Simulation summary

formula	symmetry	case	measured	method	remark	result
rhombohedral BaPdNiAl	R3m, No. 160	-	-	GGA-PBEsol	doubtful	Drude plasma frequency for light polarized along c 2.541 eV
In4Al3As2Bi5	R3m	-	-	GGA-PBEsol	-	stiffness matrix element C44 16.19 GPa; ν_VRH 0.320; aggregate compressional wave velocity V_P 3.225 km s⁻¹; transverse elastic wave velocity in the polycrystal 1.658 km s⁻¹; elastic Debye temperature θ_D 173.3 K
cubic zinc telluride	-	[001], [110] shear strain component = +4.5%	unstrained ZnTe (zincblende, F-43m): band gap = 2.28 eV (300 K)	HSE	-	calculated direct gap E_g,dir 2.074 eV
hexagonal MoGaB₄	P6/mmm, No. 191	-	-	rSCAN	-	average volume per atom 9.4 Å³/atom
orthorhombic ordered Ba₀.₅Sr₁.₅Zn₀.₅Cd₀.₅	Amm2, No. 38	-	-	r2SCAN+SOC	-	calculated E_gap 0.00 eV
Ca3Cu2Zn2P4	P-3m1	-	volume = 18.71 Å³/atom (diffraction)	HSE	-	average volume per atom 18.9 Å³/atom
rhombohedral Ca₂Zn₃STe₄	R3m, No. 160	-	-	r2SCAN-L	-	hole effective mass m_h* harmonically averaged over directions 0.396 m0
tetragonal ordered Mg₀.₂Cd₀.₈Te	I4̄m2, No. 119	-	-	r²SCAN	-	average volume per atom 35.0 Å³/atom
rock-salt PbSe	Fm-3m	+1% biaxial strain in the (110) plane	unstrained PbSe (Fm-3m): volume = 28.45 Å³/atom (120 K, diffraction)	rev-vdW-DF2	-	average volume per atom 29.7 Å³/atom
cubic ordered Na₀.₅K₀.₅In₀.₅Ga₀.₅F₃	F4̄3m, No. 216	-	-	HSE	without LO-TO splitting	highest-frequency Γ mode without LO–TO splitting 531 cm^-1
hexagonal NaNbS₂	P6₃/mmc, No. 194	-	-	GGA-PBEsol	-	Hill-averaged shear modulus G_H 52.94 GPa; Hill-averaged Young's modulus 131.0 GPa; stiffness matrix element C11 173.2 GPa; stiffness matrix element C12 52.03 GPa; stiffness matrix element C13 39.49 GPa
Sn6GeSi3	R3m	-	-	GFN1-xTB (tight binding)	-	average volume per atom 29.1 Å³/atom
La2Ir2Ni	Immm	-	-	PET-OMat-S (machine-learned potential)	-	formation energy per atom -0.59 eV/atom
orthorhombic In₂GeCl₂Br₂	Immm, No. 71	-	-	r2SCAN+rVV10	-	electron effective mass m* 0.48 m0
BeZn3Te3S	Cm	-	-	WC	-	calculated direct gap E_g,dir 1.545 eV
SnSiGe2	P-4m2	-0.75% biaxial strain in the (001) plane	-	GGA-PBEsol	-	average volume per atom 24.4 Å³/atom
AlIn3O4F4	P3m1	-	-	GGA-PBEsol	-	electron effective mass m* 0.30 m0
monoclinic WMo₂STe₄Se	Cm, No. 8	-	-	BEEF-vdW	-	average volume per atom 25.7 Å³/atom
cubic LiZrIrSi	F4̄3m, No. 216	-	-	LDA	-	average volume per atom 14.3 Å³/atom
orthorhombic W₂Co	Cmmm, No. 65	-	-	HSE	-	calculated E_gap 0.00 eV
orthorhombic ordered Hf₀.₇₅Ti₀.₂₅C	Pmmm, No. 47	-	-	LDA	-	calculated E_gap 0.00 eV
cubic MgRh₃B	Pm3̄m, No. 221	-	-	r²SCAN	-	formation energy per atom -0.41 eV/atom
AlNi2	I4/mmm	-	-	PET-OMAD-S (machine-learned potential)	without LO-TO splitting	highest-frequency Γ mode without LO–TO splitting 334 cm^-1
tetragonal MoGaSb	I4mm, No. 107	-	-	GGA-PBEsol	doubtful	bulk resistivity at room temperature 40.6 μΩ-cm
rhombohedral Be₂Zn₃Se₄Te	R3m, No. 160	biaxial ε_∥ = -2%, (112̄0) plane	-	r²SCAN	-	average volume per atom 21.1 Å³/atom
LaHI2	R3m	-	-	r2SCAN+D3(BJ)	-	average volume per atom 30.1 Å³/atom
monoclinic Cs₂SrPb₂Se₂S₂	C2/m, No. 12	-	-	LDA	-	hole effective mass m_h* harmonically averaged over directions 0.813 m0
cubic ordered RuGa₀.₅Al₀.₅	Fm3̄m, No. 225	keeping the Co₂GaAl lattice	-	HISS	-	calculated E_gap 0.00 eV
YAgSe2	P2/m	-	-	HSE	-	calculated E_gap 2.45 eV
monoclinic ordered Rb₀.₅K₁.₅N₂F	Cm, No. 8	-	-	AM05	-	DOS near E_F (about ±0.2 eV) 0.483 states/eV per atom
monoclinic Ta₂NbAsP₂	Cc, No. 9	-	-	r²SCAN	-	average volume per atom 16.3 Å³/atom
tetragonal CaNiBN	P4/nmm, No. 129	-	-	HSE	-	DOS near E_F (about ±0.2 eV) 0.097 states/eV per atom